DFT results

Task: estimate the r2SCAN result for Rh₅Ge [C2/m] (under 3 GPa).
Answer: length of lattice vector a 4.649 angstrom, b lattice parameter 8.090 angstrom, lattice constant c 4.622 angstrom, crystallographic density D_x 11.89 g/cm^3, avg. NN distance r_NN 2.665 angstrom and d_min(Ge–first shell) 2.664 angstrom

Task: estimate the r²SCAN+D3(BJ) result for CHN [I4mm] (remark: doubtful).
Answer: length of lattice vector a 4.245 angstrom

Task: estimate the r2SCAN result for CdHgMgS₃ [P3m1].
Answer: length of lattice vector a 4.123 angstrom, lattice constant c 20.14 angstrom, crystallographic density D_x 4.857 g/cm^3 and avg. NN distance r_NN 2.501 angstrom

Task: estimate the r2SCAN result for Hf₃SrBa₂O₉ [P4/mmm] (under 1.5 GPa).
Answer: length of lattice vector a 4.133 angstrom, lattice constant c 12.40 angstrom, crystallographic density D_x 8.170 g/cm^3, avg. NN distance r_NN 2.230 angstrom, d_min(Hf–first shell) 2.032 angstrom and longest Hf–neighbour distance in the first coordination sphere 2.087 angstrom

Q: What does r2SCAN give for GaAlHgNi₃ [Pmmm] (ε_biax = -1% in the (001) plane)?
A: The length of lattice vector a is 2.906 angstrom, the b lattice parameter is 5.695 angstrom, the lattice constant c is 9.341 angstrom, the crystallographic density D_x is 10.17 g/cm^3, the avg. NN distance r_NN is 2.497 angstrom and the d_min(Ga–first shell) is 2.426 angstrom.

Task: estimate the HSE06+D3 result for octahydridosilsesquioxane (Si2O3H2) [R-3].
Answer: length of lattice vector a 9.059 angstrom, lattice constant c 15.18 angstrom, crystallographic density D_x 1.961 g/cm^3 and avg. NN distance r_NN 1.528 angstrom
In experiments on Si2O3H2 (R-3), a = 9.131, c = 15.357 Å (diffraction) and the density is 1.88 g/cm³ (293 K).

Task: estimate the HSE06 result for BiLi₂TlCl₆ [R3̄] (under 0.5 GPa).
Answer: length of lattice vector a 6.607 angstrom, lattice constant c 22.90 angstrom, crystallographic density D_x 3.683 g/cm^3, avg. NN distance r_NN 2.615 angstrom, d_min(Tl–first shell) 3.213 angstrom and longest Tl–neighbour distance in the first coordination sphere 3.213 angstrom

Task: estimate the r²SCAN+D3(BJ) result for C₇H₅NS₅ [P1̄] ([100] axis strained uniaxially by -1%).
Answer: length of lattice vector a 3.962 angstrom, b lattice parameter 10.28 angstrom, lattice constant c 12.11 angstrom, crystallographic density D_x 1.782 g/cm^3, avg. NN distance r_NN 1.340 angstrom and d_min(S–first shell) 1.352 angstrom

Q: What does r2SCAN give for In₂Cu₂Au₇ [Immm] (ε_biax = +1.5% in the (001) plane)?
A: The length of lattice vector a is 3.817 angstrom, the b lattice parameter is 8.243 angstrom, the lattice constant c is 12.65 angstrom, the crystallographic density D_x is 14.48 g/cm^3, the avg. NN distance r_NN is 2.769 angstrom and the d_min(In–first shell) is 2.812 angstrom.

Task: estimate the HSE06 result for Bi₂Ba₄O [I4mm].
Answer: length of lattice vector a 5.274 angstrom, lattice constant c 18.93 angstrom, crystallographic density D_x 6.203 g/cm^3 and avg. NN distance r_NN 3.045 angstrom

Q: What does HSE06 give for Al₂Te₃ [I4₁md] ([110] axis strained uniaxially by +3.6%)?
A: The length of lattice vector a is 7.775 angstrom, the lattice constant c is 11.97 angstrom, the crystallographic density D_x is 4.016 g/cm^3, the avg. NN distance r_NN is 2.604 angstrom, the d_min(Al–first shell) is 2.580 angstrom and the longest Al–neighbour distance in the first coordination sphere is 2.687 angstrom.
In the lab, unstrained Al2Te3 (phase not stated) shows a density of 4.5 g/cm³ (300 K).

Task: estimate the r2SCAN result for ordered Cu₅Al₀.₅In₀.₅ [P6̄2m] (ε_biax = +1% in the (0001) plane).
Answer: length of lattice vector a 4.554 angstrom, lattice constant c 8.444 angstrom, crystallographic density D_x 8.509 g/cm^3, avg. NN distance r_NN 2.562 angstrom, d_min(Cu–first shell) 2.534 angstrom and longest Cu–neighbour distance in the first coordination sphere 2.717 angstrom

Q: What does HSE06+D3 give for C₉H₁₁ClN₂O [P1̄] (under 0.5 GPa)?
A: The length of lattice vector a is 7.017 angstrom, the b lattice parameter is 8.775 angstrom, the lattice constant c is 8.778 angstrom, the crystallographic density D_x is 1.429 g/cm^3, the avg. NN distance r_NN is 1.127 angstrom and the d_min(O–first shell) is 0.978 angstrom.
As measured, C9H11ClN2O (P-1) has a = 7.275, b = 8.882, c = 9.323 Å (single crystal, 293 K, single-crystal X-ray diffraction, on the paper's own axes).

Q: What does rev-vdW-DF2 give for PAt3 [R-3]?
A: The length of lattice vector a is 7.178 angstrom, the lattice constant c is 20.21 angstrom and the crystallographic density D_x is 7.302 g/cm^3.

Task: estimate the HSE06+D3 result for NaNCO [Cmcm] (at 8 GPa).
Answer: length of lattice vector a 3.133 angstrom, b lattice parameter 10.58 angstrom, lattice constant c 5.666 angstrom, crystallographic density D_x 2.299 g/cm^3, avg. NN distance r_NN 1.471 angstrom and ⟨d_NN⟩ (Na site, 2-fold coordination) 2.300 angstrom

Q: What does r2SCAN give for Bi₂Ru₆Ti₄SbAs [Cm] (ε_biax = -1% in the (001) plane)?
A: The length of lattice vector a is 14.15 angstrom, the b lattice parameter is 4.366 angstrom, the lattice constant c is 7.710 angstrom, the crystallographic density D_x is 10.00 g/cm^3, the avg. NN distance r_NN is 2.561 angstrom and the d_min(Sb–first shell) is 2.579 angstrom.